## rhombohedral CaGeTe$_{2}$ [R-3m]
rSCAN results
computed smallest direct gap: 1.798 eV

## InAl4P4As [R3m]
TASK results
computed smallest direct gap: 3.306 eV

## trigonal Se, +1.6% biaxial strain in (11-20), no Poisson relaxation
rev-vdW-DF2 results
computed smallest direct gap: 0.491 eV
expt.: unstrained Se (P3221): smallest direct gap = 1.95 eV (at an unstated temperature)

## tetragonal AlN$_{3}$Sc$_{2}$ [I4/mmm], external pressure of 4.5 GPa
hybrid DFT (HSE06) results
computed smallest direct gap: 1.419 eV

## rhombohedral GeSi$_{4}$ [R-3m]
hybrid DFT (HSE06) results
computed smallest direct gap: 1.950 eV

## rhombohedral Al$_{2}$N$_{5}$Sc$_{2}$Y [R3m]
hybrid DFT (HSE06) results
computed smallest direct gap: 2.195 eV

## rhombohedral Mg$_{3}$Se$_{5}$Zn$_{2}$ [R-3m]
r²SCAN+D3(BJ)-ATM results
computed smallest direct gap: 1.571 eV

## NaAlO2 [I-42d]
DFT (r2SCAN) results
computed smallest direct gap: 5.061 eV

## tetragonal CaMgO$_{2}$ [P4/nmm]
DD-PBE0 results
computed smallest direct gap: 5.827 eV

## tetragonal BLiN$_{2}$Na$_{2}$ [I4/mmm]
DFT-PBEsol results
computed smallest direct gap: 1.397 eV

## tetragonal AlInSb$_{2}$ [P-4m2]
PBEsol+D3 results
computed smallest direct gap: 0.423 eV

## trigonal CaCu$_{2}$Se$_{2}$ [P-3m1]
DFT (LDA) results
computed smallest direct gap: 0.790 eV

## tetragonal Rb$_{2}$S [P4$_{2}$/mnm]
DFT (LDA) results
computed smallest direct gap: 1.083 eV

## tetragonal LiO [P4$_{2}$/mnm]
PBEsol+D3(BJ) results
remark: doubtful: it relaxed to a cell whose proportions differ from the given one's by over 8%
computed smallest direct gap: 3.290 eV
expt.: LiO (P63/mmc): optical gap = 3.0 eV (powder, 295 K, UV/Vis diffuse reflectance)

## rutile GeO$_{2}$ [P4$_{2}$/mnm], applied [001]–[110] shear of +3%
vdW-DF-C09 results
computed smallest direct gap: 0.828 eV
expt.: unstrained GeO2 (rutile, P42/mnm): band gap = 4.68 eV (10 K, optical absorption)

## rhombohedral AlN$_{4}$Sc$_{3}$ [R-3m], (0001) in-plane biaxial strain of +2%
r²SCANh results
computed smallest direct gap: 2.606 eV